According to r²SCAN+D3(BJ), beta-GeBr4 (+4.5% biaxial strain in the (001) plane) has a V/N of 37 Å^3/atom. Measurements on unstrained GeBr4 (P21/c) find a volume of 34.68 Å³/atom (93 K, diffraction).